We ran SCAN0 on AlBPSb (space group P3m1, trigonal) and found that its calculated minimum direct band gap is 2.661 eV. When In₄LaY (space group F4̄3m, cubic) is calculated with r²SCAN, the lowest zone-centre optic mode frequency (negative when imaginary) is 38.52 cm⁻¹. When Ga2SeS (space group P3m1) (+1.5% uniaxial strain along [1-100]) is calculated with rVV10, the volume per atom is 24.1 A^3/atom. When CuScSe₂ (space group P4̄2₁m, tetragonal) is calculated with GAM, the lowest zone-centre optic mode frequency (negative when imaginary) is 42.70 cm⁻¹. We ran rVV10 on BrErS (space group Pmmn, orthorhombic) and found that its density is 5.371 g/cm^3, its nearest-neighbor distance averaged over all atoms is 2.752 angstrom, its lattice parameter b is 5.375 angstrom and its average nearest-neighbor distance at the 6-coordinate Er site is 2.762 angstrom. Experimentally, it has a density of 5.39 g/cm³ (FeOCl type, X-ray density). When AsCuLi₂ (space group F4̄3m, cubic) is calculated with HSE, the calculated minimum direct band gap is 1.515 eV. When AlAs₃Ga₅P₃ (space group P3m1, trigonal) is calculated with r2SCAN+D3(BJ), the volume per atom is 21.2 A^3/atom. We ran r2SCAN+SOC on paramontroseite vanadium(IV) oxide (-2% biaxial strain in the (001) plane) and found that its electronic DOS in a window of about ±0.4 eV centered on the Fermi energy is 0.375 states/eV per atom, its highest spin moment of any atom is 1.080 μ_B and its maximum on-site orbital magnetic moment (absolute value) is 0.018 μ_B. When HfS₈Ti₂V (space group P3m1, trigonal) (on the lattice of HfZrTi2S8) is calculated with r²SCAN, the total magnetic moment per atom is 0.08 μ_B/atom. When SrAl2S4 (space group I422) (+0.8% biaxial strain in the (110) plane) is calculated with r2SCAN+D3(BJ), the volume per atom is 23.4 A^3/atom. We ran HSE on InSn₂Zr (space group P4/mmm, tetragonal) (remark: without LO-TO splitting) and found that its highest-frequency Γ mode without LO–TO splitting is 153 cm⁻¹. We ran PET-MAD-S 1.6 (machine-learned potential) on BaLa₂Se₄ (space group Fd3̄m, cubic) and found that its volume per atom is 37.7 A^3/atom. When BiCdNa (space group F4̄3m, cubic) is calculated with GGA-PBEsol (remark: doubtful; without LO-TO splitting), the highest-frequency Γ mode without LO–TO splitting is 166 cm⁻¹. When HfRuTiZn (space group I4/mmm, tetragonal) is calculated with HISS, the lowest zone-centre optic mode frequency (negative when imaginary) is 112.4 cm⁻¹. We ran PET-OMAD-S (machine-learned potential) on MoRh₃Ru₃Ta (space group P6̄m2, hexagonal) and found that its volume per atom is 14.0 A^3/atom. We ran MACE-MPA-0 (machine-learned potential) on SrAgSb (space group P-6m2) and found that its volume per atom is 29.7 A^3/atom. Experiment gives SrAgSb (P63/mmc) a volume of 27.93 Å³/atom (diffraction). We ran RPA@r2SCAN on AlPSSi (space group P3m1, trigonal) and found that its ΔH_f is -0.69 eV per atom. We ran GGA-PBEsol on Al3P2As (space group P3m1) and found that its static ε_r is 10.9. When rhombohedral bismuth triselenide (space group R3̄m, rhombohedral) (+2.4% uniaxial strain along [11-20]) is calculated with GFN1-xTB (tight binding), the volume per atom is 25.8 A^3/atom. In experiments on unstrained Bi2Se3 (R-3m), the volume is 28.38 Å³/atom (diffraction). We ran r²SCAN on CuRh₂Ti₃ (space group P4/mmm, tetragonal) and found that its volume per atom is 14.6 A^3/atom. We ran GGA-PBEsol on ordered Cs₀.₅Rb₀.₅LiS (space group P4mm, tetragonal) and found that its volume per atom is 24.3 A^3/atom. When O₈Sn₃V (space group Immm, orthorhombic) is calculated with HSE (remark: doubtful: the cell and its end members may not have kept one structure), the energy of mixing ΔE_mix (reference states: SnO₂ and VO₂, both in space group P42/mnm) is 10.85 meV atom⁻¹. We ran CHGNet 0.3.0 (machine-learned potential) on MgTa2O5 (space group Cmcm) (remark: doubtful: it relaxed to a cell whose proportions differ from the given one's by over 8%) and found that its incompressibility is 84 GPa. When c-boron nitride (+3.6% uniaxial strain along [001]) is calculated with PBEsol+D3, the calculated minimum direct band gap is 8.525 eV. As measured, BN (hexagonal (layered), P63/mmc) has a smallest direct gap of 6.42 eV (film, 300 K, photocurrent excitation spectroscopy).